| Compound | Symmetry | Case | Functional | Remark | Result | experiment |
|---|---|---|---|---|---|---|
| fcc ScH2 | - | - | DFT (PBEsol) | - | density of states within about 0.2 eV of the Fermi energy 0.233 states/eV per atom; mean carrier speed at the Fermi energy 5.666 10⁵ m/s; modulus of rigidity (Hill average) 70.11 GPa; Young's modulus (Voigt–Reuss–Hill average) 171.3 GPa; C11 175.2 GPa; C12 66.46 GPa | - |
| ZnTe | F-43m, No. 216 | - | GW (G0W0@PBEsol) | - | theoretical bandgap energy 2.23 eV | band gap 2.26 eV |
| 3C-SiC | - | under uniaxial strain of -1% in the [110] direction | DFT (PBEsol) | - | ν (Hill average) 0.176; longitudinal wave velocity of the polycrystalline aggregate 12.15 km/s; S-wave velocity of the polycrystalline material 7.621 km/s; Debye temperature (elastic) 1150 K | SiC (3C, F-43m): Poisson's ratio 0.17 (298 K, isotropic aggregate average from single-crystal elastic constants); unstrained SiC (3C, F-43m): Debye temperature 1200 K; unstrained SiC (cubic, F-43m): longitudinal speed of sound 11.2 km/s; unstrained SiC (phase not stated): transverse speed of sound 7700 m/s (ceramic, hot-pressed) |
| wurtzite BP | - | (11-20) biaxial strain, ε = +0.8% | SCAN | - | conduction-band effective mass 0.34 m_e | unstrained BP (zincblende, F-43m): electron mass 0.67 m_e (300 K) |
| IrCu | P-6m2, No. 187 | - | DFT (PBE) | without LO-TO splitting | top zone-centre optical mode 245 cm^-1 | - |
| cristobalite-type BPO4 | I-4, No. 82 | - | HSE06@PBE | - | theoretical bandgap energy 9.33 eV | - |
| WSiC2 | P-4m2, No. 115 | - | PET-OMAD-S (machine-learned potential) | - | C44 0.64 GPa; ν (Hill average) 0.451 | - |
| CsCl-type MgLa | - | +2% axial strain along [001] at fixed cross-section | DFT (PBEsol) | - | ⟨dNN⟩ 3.408 Å; minimum first-shell coordination distance d_min of La 3.408 Å; largest La–ligand distance in the first coordination shell 3.408 Å | - |
| B2 WMo | - | - | DFT (LDA) | - | density of states within about 0.2 eV of the Fermi energy 0.524 states/eV per atom; mean carrier speed at the Fermi energy 6.560 10⁵ m/s; modulus of rigidity (Hill average) 146.7 GPa; Young's modulus (Voigt–Reuss–Hill average) 380.9 GPa; C11 546.1 GPa; C12 199.3 GPa | - |
| La3ScN | Pm-3m, No. 221 | - | DFT (PBEsol) | - | lowest optical-branch frequency at the BZ center (negative for an imaginary mode) 74.80 cm^-1 | - |
| TiWMoAl | F-43m, No. 216 | - | DFT (r2SCAN) | doubtful | electron-phonon resistivity at 300 K 96.6 μΩ·cm | - |
| cubic AlSb | - | - | GW (G0W0@PBE) | - | theoretical bandgap energy 1.70 eV | band gap 1.63 eV (300 K) |
| akimotoite (MgSiO3) | R-3, No. 148 | - | DFT (PBEsol) | without LO-TO splitting | top zone-centre optical mode 776 cm^-1 | highest zone-centre phonon 802 cm⁻¹ (powder, 293 K, Raman spectroscopy) |
| rocksalt PbSe | Fm-3m, No. 225 | (001) biaxial strain, ε = +2.25% | WC | doubtful: the gap is so narrow that the bands may be inverted | conduction-band effective mass 0.10 m_e | unstrained PbSe (Fm-3m): electron mass 0.07 m_e (300 K) |
| ScAlN2 | P4/nmm, No. 129 | - | DFT (PBEsol) | - | atomic volume 9.9 Å³ per atom | - |
| VWCS | R3m, No. 160 | - | PET-MAD-S 1.6 (machine-learned potential) | - | C44 90.92 GPa; ν (Hill average) 0.324; longitudinal wave velocity of the polycrystalline aggregate 5.396 km/s; S-wave velocity of the polycrystalline material 2.754 km/s; Debye temperature (elastic) 395.5 K | - |